Task: estimate the rVV10 result for CdSn3O4 (Amm2) (+1% biaxial strain in the (001) plane) (remark: without LO-TO splitting).
Answer: highest phonon wavenumber at q = 0 (without LO–TO splitting) 452 cm^-1

Task: estimate the HSE result for AlW4 (I4/m, #87) (remark: without LO-TO splitting).
Answer: highest phonon wavenumber at q = 0 (without LO–TO splitting) 318 cm^-1

Q: What does GGA-PBEsol give for AsCaClO2 (P2_1/m, #11) (remark: without LO-TO splitting)?
A: The highest phonon wavenumber at q = 0 (without LO–TO splitting) is 692 cm^-1.

Task: estimate the BLYP result for I4MgNa2 (I4/mmm, #139) (remark: without LO-TO splitting).
Answer: highest phonon wavenumber at q = 0 (without LO–TO splitting) 198 cm^-1

Q: What does HSE give for Mo4V (R-3m, #166) (remark: without LO-TO splitting)?
A: The highest phonon wavenumber at q = 0 (without LO–TO splitting) is 288 cm^-1.

As measured, unstrained CdTe (F-43m) has a highest zone-centre phonon of 141 cm⁻¹ (Raman scattering).
Task: estimate the r²SCAN result for zinc-blende CdTe (F-43m, #216) (uniaxially strained by +1.5% along [110]) (remark: without LO-TO splitting).
Answer: highest phonon wavenumber at q = 0 (without LO–TO splitting) 136 cm^-1

Q: What does GGA-PBEsol give for Ba2CuFO2 (R-3m, #166) ((0001)-plane biaxial strain: +2%, cell clamped out of plane) (remark: without LO-TO splitting)?
A: The highest phonon wavenumber at q = 0 (without LO–TO splitting) is 632 cm^-1.

Q: What does MACE-MPA-0 (machine-learned potential) give for C54 Al2Ru (uniaxially strained by -0.75% along [010]) (remark: without LO-TO splitting)?
A: The highest phonon wavenumber at q = 0 (without LO–TO splitting) is 378 cm^-1.

Q: What does PET-OMat-S (machine-learned potential) give for Al2Te3 (I4_1md, #109) (remark: without LO-TO splitting)?
A: The highest phonon wavenumber at q = 0 (without LO–TO splitting) is 379 cm^-1.

Task: estimate the HSE result for Y6SnSiC2 (Fm-3m) (remark: without LO-TO splitting).
Answer: highest phonon wavenumber at q = 0 (without LO–TO splitting) 509 cm^-1

Q: What does GGA-PBEsol give for GeIrPtSi (Pmn2_1, #31) (remark: without LO-TO splitting)?
A: The highest phonon wavenumber at q = 0 (without LO–TO splitting) is 401 cm^-1.

Q: What does SevenNet-0 (machine-learned potential) give for F6NaPtRb (P312, #149) (remark: without LO-TO splitting)?
A: The highest phonon wavenumber at q = 0 (without LO–TO splitting) is 557 cm^-1.

Q: What does LDA give for TiAuIn (F-43m) (remark: without LO-TO splitting)?
A: The highest phonon wavenumber at q = 0 (without LO–TO splitting) is 207 cm^-1.

Task: estimate the GGA-PBEsol result for Cu2PbSe4Zn (I-4, #82) (4 GPa) (remark: without LO-TO splitting).
Answer: highest phonon wavenumber at q = 0 (without LO–TO splitting) 235 cm^-1

Q: What does r2SCAN+D3(BJ) give for B2Cl3I3 (Pm, #6) (3 GPa) (remark: without LO-TO splitting)?
A: The highest phonon wavenumber at q = 0 (without LO–TO splitting) is 916 cm^-1.

Task: estimate the MACE-MPA-0 (machine-learned potential) result for As2CsMg4P (P4/mmm, #123) (4.5 GPa) (remark: without LO-TO splitting).
Answer: highest phonon wavenumber at q = 0 (without LO–TO splitting) 323 cm^-1

Task: estimate the r²SCAN result for Ag2ZnVTe4 (I-4) (remark: without LO-TO splitting).
Answer: highest phonon wavenumber at q = 0 (without LO–TO splitting) 268 cm^-1

Q: What does HSE12s give for Ag2Ga2Sr (I4/mmm, #139) (remark: without LO-TO splitting)?
A: The highest phonon wavenumber at q = 0 (without LO–TO splitting) is 193 cm^-1.

Task: estimate the r²SCAN result for V10InGa (C2/m) (-1% biaxial strain in the (100) plane) (remark: without LO-TO splitting).
Answer: highest phonon wavenumber at q = 0 (without LO–TO splitting) 334 cm^-1

Task: estimate the PET-OMat-S (machine-learned potential) result for AlGaN2 (I-42d, #122) (-1.5% isotropic strain within the (001) plane) (remark: without LO-TO splitting).
Answer: highest phonon wavenumber at q = 0 (without LO–TO splitting) 716 cm^-1

Q: What does GGA-PBEsol give for NO2SbSr (Ima2, #46) (remark: without LO-TO splitting)?
A: The highest phonon wavenumber at q = 0 (without LO–TO splitting) is 843 cm^-1.

Task: estimate the PET-OMAD-S (machine-learned potential) result for CY (R-3m, #166) (with the lattice vectors of YB) (remark: without LO-TO splitting).
Answer: highest phonon wavenumber at q = 0 (without LO–TO splitting) 508 cm^-1

Q: What does GGA-PBEsol give for HfRh2Fe (P4/mmm) (remark: not the ground state; without LO-TO splitting)?
A: The highest phonon wavenumber at q = 0 (without LO–TO splitting) is 227 cm^-1.

Q: What does GGA-PBEsol give for O6SnSr2Zr (C2/m, #12) (remark: without LO-TO splitting)?
A: The highest phonon wavenumber at q = 0 (without LO–TO splitting) is 767 cm^-1.

Task: estimate the r2SCAN+rVV10 result for Se3SnTeZr (P3m1, #156) (with the lattice vectors of ZrTiSe3Te) (remark: without LO-TO splitting).
Answer: highest phonon wavenumber at q = 0 (without LO–TO splitting) 271 cm^-1

Task: estimate the rVV10 result for C3SiSn (R-3m, #166) (with the lattice vectors of GeSiC3) (remark: without LO-TO splitting).
Answer: highest phonon wavenumber at q = 0 (without LO–TO splitting) 1270 cm^-1

Task: estimate the r²SCAN result for CaMn2As2 (P-3m1) (+2% biaxial strain in the (0001) plane) (remark: not the ground state; without LO-TO splitting).
Answer: highest phonon wavenumber at q = 0 (without LO–TO splitting) 209 cm^-1

Q: What does r²SCAN give for BaO6Sc2Sn (R3, #146) (remark: without LO-TO splitting)?
A: The highest phonon wavenumber at q = 0 (without LO–TO splitting) is 684 cm^-1.

Q: What does GGA-PBEsol give for Al4As3Bi (P-43m) (on the lattice of Ga4As3Bi) (remark: without LO-TO splitting)?
A: The highest phonon wavenumber at q = 0 (without LO–TO splitting) is 375 cm^-1.

Task: estimate the r²SCAN result for Cu2NiP4PtSr4 (Imm2, #44) (-1% isotropic strain within the (001) plane) (remark: without LO-TO splitting).
Answer: highest phonon wavenumber at q = 0 (without LO–TO splitting) 328 cm^-1

Q: What does r2SCAN+D3(BJ) give for InSbSe3 (Cmc2_1, #36) (remark: without LO-TO splitting)?
A: The highest phonon wavenumber at q = 0 (without LO–TO splitting) is 226 cm^-1.

Q: What does MACE-MPA-0 (machine-learned potential) give for S2SeSn4Te (R3m, #160) (remark: without LO-TO splitting)?
A: The highest phonon wavenumber at q = 0 (without LO–TO splitting) is 211 cm^-1.